Computed values

tetragonal ordered Hf0.25Zr0.5Ti0.25O2 (P-4m2) by PBEsol+U -> volume 10.7 Å³ per atom
Al2Se3 (R3), +1.5% biaxial strain in the (0001) plane by r²SCAN -> volume 25.6 Å³ per atom; vs measured: unstrained Al2Se3 (Cc): volume 24.63 Å³/atom (diffraction)